DFT results

Q: What does PBE+D3(BJ) give for a nanosheet of Hf₂SSe₂Te (remark: doubtful)?
A: The work function is 4.85 eV.

Q: What does PET-OMat-S (machine-learned potential) give for orthorhombic Na₂Bi₂S₃Se (space group Imm2) (-2.4% uniaxial deformation along [010])?
A: The volume is 24.5 Å³/atom.

Q: What does PET-MAD-S 1.6+D3(BJ) (machine-learned potential) give for 24R-SiC (space group R3m) (-1% biaxial strain in the (0001) plane)?
A: The elastic strain energy is 3.641 meV per atom and the average in-plane stress (σ_xx + σ_yy)/2 (tensile > 0) is -5.813 GPa.

Q: What does SevenNet-l3i5 (machine-learned potential) give for orthorhombic GeSiO₄ (space group Cmmm)?
A: The minimum optical phonon frequency ω_min at the Γ point (imaginary modes negative) is 190.3 cm^-1.

Task: estimate the LDA result for orthorhombic TaTi₃Si₄ (space group Pmmm) (ε_biax = +2.4% in the (100) plane).
Answer: volume 14.6 Å³/atom

Q: What does vdW-DF-cx give for rhombohedral In₃Sc₂N₅ (space group R3̄m)?
A: The hole eff. mass (directional harmonic avg.) is 0.422 m₀.

Q: What does EAM (force field) give for orthorhombic Fe₂PtNi (space group Pmmm)?
A: The volume is 11.8 Å³/atom.

Task: estimate the r2SCAN+rVV10 result for monoclinic HfTiCl₈ (space group P2) (+3% uniaxial deformation along [001]).
Answer: theoretical minimum vertical band gap 2.659 eV

Q: What does r2SCAN give for tetragonal PbZnSSe (space group P4/mmm) (at p = 4 GPa)?
A: The unit-cell parameter a is 3.917 Å, the unit-cell parameter c is 5.691 Å, the density is 7.296 g/cm3, the average nearest-neighbour interatomic distance is 2.770 Å, the shortest Zn nearest-neighbour distance is 2.770 Å and the longest Zn bond length in the first coordination shell is 2.845 Å.

Task: estimate the PBE result for rhombohedral InGaO₃ (space group R3̄) (ε_biax = +2% in the (0001) plane).
Answer: volume 11.9 Å³/atom
Experimentally, unstrained InGaO3 (P63/mmc) has a volume of 11.42 Å³/atom (diffraction).

Q: What does SevenNet-0 (machine-learned potential) give for orthorhombic La₃TiAl₂O₉ (space group Cmmm) (ε_biax = +1.6% in the (001) plane)?
A: The elastic strain energy is 4.846 meV per atom and the average in-plane stress (σ_xx + σ_yy)/2 (tensile > 0) is 4.157 GPa.

Q: What does r2SCAN give for hexagonal ZrRuP (zirconium ruthenium phosphide) (space group P6̄2m) (lattice parameters set to TiRuP values)?
A: The DOS near E_F (about ±0.2 eV) is 0.568 states/eV per atom.

Task: estimate the HSEsol result for a nanosheet of BiSBr (bismuth sulfobromide) (under an in-plane biaxial strain of +1.5%).
Answer: IP 7.30 eV

Q: What does PET-OMAD-S (machine-learned potential) give for TaNbC2 (space group P-6m2) (remark: without LO-TO splitting)?
A: The highest phonon wavenumber at q = 0 (without LO–TO splitting) is 656 cm^-1.

Task: estimate the PBEsol result for Pb6SeTe5 (space group P2/m) (+4.5% shear strain between [100] and [001]).
Answer: theoretical minimum vertical band gap 0.367 eV

Q: What does PET-OMAD-S (machine-learned potential) give for tetragonal PbSn₄Se₅ (space group I4/mmm)?
A: The elastic stiffness c44 is 9.44 GPa, the Poisson's ratio ν_H in the Hill approximation is 0.309, the longitudinal sound speed in the polycrystalline material is 3.441 km s⁻¹, the transverse elastic wave velocity in the polycrystal is 1.810 km s⁻¹ and the Θ_D (elastic) is 201.5 K.